Computed values

Calculations on orthorhombic ordered Cs$_{0.5}$Rb$_{0.5}$LiHgS$_{2}$ [Cmm2] with r2SCAN (remark: doubtful) yield a hole effective mass (harmonic mean over directions) of 1.187 m₀.

Calculations on orthorhombic SrCo$_{2}$O$_{3}$ [Cmmm] with HSE12s (remark: doubtful: the cell isn't fully relaxed) yield a volume per atom of 13.0 Å³/atom.

Calculations on tetragonal Ag$_{2}$HgGeTe$_{4}$ [I-4] with B1WC yield a calculated bandgap energy of 0.51 eV.

With PBEsol, we obtain for orthorhombic ordered Cd$_{0.5}$Mg$_{0.5}$S$_{0.75}$Se$_{0.25}$ [Pmm2] (P = 2 GPa) a calculated min. direct gap of 1.821 eV.

With PBEsol+DMFT, we obtain for orthorhombic WCoPt [Imm2] a calculated bandgap energy of 0.00 eV.

With HSE06, we obtain for tetragonal CuHg$_{2}$GaSe$_{4}$ [I-4] (sheared by +2.25% between the [110] and [001] axes) a calculated min. direct gap of 0.431 eV.

With rev-vdW-DF2, we obtain for tetragonal Mn$_{3}$PtC [P-4m2] (at the lattice parameters of Mn$_{3}$PtN) a net spin moment of 0.00 μ_B/atom.

Calculations on zinc blende ZnTe (uniaxial [111] strain of +1.5%) with r2SCAN yield a volume per atom of 28.8 Å³/atom. In the lab, unstrained ZnTe (F-43m) shows a volume of 28.22 Å³/atom (diffraction).

Calculations on KLaPo2 [P63/mmc] with vdW-DF-C09 yield an incompressibility of 26 GPa.

Calculations on alpha-Ta2C [P-3m1] with MS-PBEl yield a calculated bandgap energy of 0.00 eV. When Ta2C (P-3m1) is measured, the band gap is 0 eV (a metal, no gap).

With HSE06, we obtain for monoclinic In$_{3}$AlGa$_{2}$P$_{6}$ [C2/m] a formation energy of -0.05 eV atom⁻¹.

With PBEsol, we obtain for orthorhombic GeS$_{2}$ (germanium disulphide) [Fdd2] (sheared by +1.5% between the [001] and [010] axes) a calculated bandgap energy of 2.36 eV. Experimentally, unstrained GeS2 (phase not stated) has a band gap of 3.4 eV.

With PBEsol, we obtain for orthorhombic Ag$_{5}$Au [Pmmm] an electronic density of states near the Fermi level (within about 0.2 eV) of 0.252 states/eV per atom.

Calculations on rhombohedral Nb$_{2}$W$_{2}$C$_{3}$ [R3m] with PET-OMAD-S (machine-learned potential) yield an elastic constant C$_{44}$ of 70.93 GPa, a VRH Poisson's ratio of 0.340, a v$_{L}$ (polycrystal) of 5.963 km s⁻¹, a polycrystalline shear wave velocity of 2.933 km s⁻¹ and an elastic Debye temperature θ$_{D}$ of 433.3 K.

Calculations on rhombohedral Sr$_{2}$Au$_{3}$Pb [R-3m] with PBEsol yield an incompressibility of 67 GPa.

With HSE12+SOC, we obtain for tetragonal Bi$_{2}$OS$_{2}$ [P4/nmm] (sheared by +4.5% between the [001] and [100] axes) a calculated min. direct gap of 0.705 eV. In the lab, unstrained Bi2OS2 (tetragonal layered, CeOBiS2 type, P4/nmm) shows a band gap of 0.99 eV (powder, diffuse reflectance).

Calculations on tetragonal Mo$_{2}$RuNi [P4/mmm] with PBEsol yield a ρ$_{0λ}$ averaged over transport directions of 7.224 10⁻¹⁶ Ω m², a resistivity–mean free path product in the basal plane of 7.387 10⁻¹⁶ Ω m², an out-of-plane (c-axis) ρλ product of 6.920 10⁻¹⁶ Ω m², a VRH Poisson's ratio of 0.299, a v$_{L}$ (polycrystal) of 6.541 km s⁻¹ and a polycrystalline shear wave velocity of 3.501 km s⁻¹.

With optPBE-vdW, we obtain for Na2TlPBr6 [R-3] (remark: without LO-TO splitting) a highest optical phonon frequency at Γ of 243 1/cm.

Calculations on wurtzite beryllium telluride [P6$_{3}$mc] with HSE06 yield a lowest q = 0 optical phonon frequency ν$_{opt}$ (minus sign if imaginary) of 70.58 1/cm.

With HSE06, we obtain for monoclinic SbNO [Cc] (+1% (001) biaxial strain, out-of-plane dimension fixed) (remark: without LO-TO splitting) a highest optical phonon frequency at Γ of 930 1/cm.

With B3LYP, we obtain for tetragonal RbCl$_{2}$F [P4/mmm] (uniaxial ε_[100] = +1%, ε$_{⊥}$ = 0) (remark: without LO-TO splitting) a highest optical phonon frequency at Γ of 464 1/cm.

Calculations on orthorhombic ordered Cd$_{0.25}$Zn$_{0.75}$Te$_{0.25}$S$_{0.25}$Se$_{0.5}$ [Amm2] with HSE06 yield a theoretical density of 5.161 g cm⁻³, an average nearest-neighbor distance of 2.493 angstrom, a cell length a of 4.125 angstrom, a lattice parameter b of 8.321 angstrom, a lattice parameter c of 11.74 angstrom and an average distance d$_{avg}$ from S to the 4 nearest atoms of 2.455 angstrom.

Calculations on tetragonal ScZr$_{2}$HgN [P4/mmm] with HSE06 yield an elastic constant C$_{33}$ of 254.0 GPa, an elastic constant C$_{44}$ of 95.68 GPa, a VRH Poisson's ratio of 0.242, a v$_{L}$ (polycrystal) of 5.679 km s⁻¹, a polycrystalline shear wave velocity of 3.312 km s⁻¹ and an elastic Debye temperature θ$_{D}$ of 420.2 K.

Calculations on tetragonal FePd$_{3}$ [I4/mmm] with SevenNet-l3i5 (machine-learned potential) yield a lowest q = 0 optical phonon frequency ν$_{opt}$ (minus sign if imaginary) of 118.9 1/cm.